Computed values

Within mBJ, monoclinic Ag1 Li1 Lu2 S4 (space group Pm, monoclinic) is found to have a calculated E_gap of 3.25 eV.
Within HSE06@PBE, the monoclinic ordered GeS0.5Te0.5 (010) surface (space group Cm, monoclinic) (6.0 Å slab) is found to have a calculated E_gap of 1.25 eV.
Within TPSS, the tetragonal Hf2 N2 O1 (101) surface (space group I4/mmm, tetragonal) (11.2 Å slab) is found to have a calculated E_gap of 2.41 eV.
Within DFT-PBEsol, In2GaAlN4 (space group R3m) is found to have a calculated E_gap of 0.30 eV.
Measurements on bulk Bi1 Ge1 Sb1 Te4 (trigonal, R-3m) find a band gap of 0.2 eV. A 2D slab of rhombohedral Bi1 Ge1 Sb1 Te4 (space group R3m, rhombohedral) (1-layer) was studied in rev-vdW-DF2, where its calculated E_gap equals 0.90 eV.
Experiment gives Ga0.6In0.4P (alloy, F-43m) an optical gap of 1.85 eV (continuous film 3-3.5 nm thick on GaP(111), ion-implanted and annealed, light absorption edge extrapolation). Within DFT (LDA), the (11-20) surface of In2Ga3P5 (space group R3m) (4.0 Å film) is found to have a calculated E_gap of 1.77 eV.
orthorhombic WO2 (tungsten dioxide) (space group Fddd, orthorhombic) was studied in DFT-r2SCAN, where its calculated E_gap equals 0.00 eV.
As measured, Na3Bi (6-layer polytype, P63/mmc) has a band gap of 0.07 eV (film, 4 layers, 4.5 K, scanning tunnelling spectroscopy). Within DFT-HSE06, the cubic sodium bismuthide (110) surface (13.4 Å slab) (remark: doubtful: the gap is so narrow that the bands may be crossed or inverted) is found to have a calculated E_gap of 0.09 eV.
orthorhombic O16 Pb3 Sn9 (space group C222, orthorhombic) was studied in DFT-PBEsol, where its calculated E_gap equals 0.29 eV.
Within PBEsol+D3(BJ), a 2D slab of monoclinic ordered Cd0.5Zn0.5Cl2 (space group C2/m, monoclinic) (2-layer) is found to have a calculated E_gap of 3.88 eV.
Within DFT-PBEsol, the (010) surface of HfTaSi (space group Pnma) (7.2 Å film) is found to have a calculated E_gap of 0.00 eV.
Within DFT-HSE06, monoclinic Ba2 Cl3 Mg2 P3 Sr2 (space group Cm, monoclinic) is found to have a calculated E_gap of 0.64 eV.
Within PBE+U, the (001) face of monoclinic MnWO4 (manganese(II) tungstate) (space group P2/c, monoclinic) (5.0 Å slab) is found to have a calculated E_gap of 3.06 eV.
orthorhombic Nb1 Zn2 Zr1 (space group Amm2, orthorhombic) was studied in optB88-vdW, where its calculated E_gap equals 0.00 eV.
Ge2Sb2S5 (space group P-3m1) was studied in HSE06@PBE, where its calculated E_gap equals 0.70 eV.
Within DFT-HSE06, a 2D slab of monoclinic Hf1 Pt1 S4 (space group P2/m, monoclinic) (2-layer) (remark: doubtful: the cells may differ in a second way, such as a distortion that only some of them made, so their differences needn't come from the stated change) is found to have a calculated E_gap of 1.72 eV.
In the lab, Mg0.2Zn0.8O (wurtzite, P63mc) shows a band gap of 3.58 eV (film, 300 K, UV-Vis transmittance and reflectance). tetragonal ordered Mg0.2Zn0.8O (space group I4/mmm, tetragonal) was studied in r2SCAN+D3(BJ)-ATM, where its calculated E_gap equals 1.95 eV.
As measured, bulk CuSeS (phase not stated) has a band gap of 0 eV (a metal, no gap). Within DFT-PBE, the (100) surface of CuSeS (space group Pca21) (6.0 Å film) is found to have a calculated E_gap of 0.00 eV.
Within DFT-HSE06, monoclinic ordered AlAs0.25P0.75 (space group Pm, monoclinic) is found to have a calculated E_gap of 1.02 eV.
Measurements on bulk OsB2 (orthorhombic, Pmmn) find a band gap of 0 eV (metallic, no gap). Within DFT-r2SCAN, the RuB2-type osmium diboride (100) surface (5.8 Å slab) is found to have a calculated E_gap of 0.00 eV.
the hexagonal Al1 O6 Sc1 Y2 (11-20) surface (space group P-6m2, hexagonal) (7.1 Å slab) was studied in r2SCAN+D3(BJ), where its calculated E_gap equals 3.71 eV.
Within rev-vdW-DF2, a 2D slab of monoclinic O3 Pb2 Sn1 (space group P21/m, monoclinic) (1-layer) is found to have a calculated E_gap of 2.23 eV.
When CuGaSe2 (I-42d) is measured, the band gap is 1.7 eV (chalcopyrite). Within PBE0+D3(BJ), chalcopyrite copper gallium selenide is found to have a calculated E_gap of 1.75 eV.
Within LAK, Na2WO4 (space group Fd-3m) is found to have a calculated E_gap of 5.59 eV.